1. layered hexagonal AlN: revPBE calculated E$_g$^dir 3.451 eV; vs experiment: AlN (F-43m): smallest direct gap 5.93 eV (film, spectroscopic ellipsometry)
2. Ta$_2$O$_5$(1 0 0) (Cmmm, orthorhombic), 7.7 Å film: GGA-PBE calculated E$_g$^dir 3.155 eV; vs experiment: bulk Ta2O5 (Amm2): band gap 4.0 eV (powder, diffuse reflectance)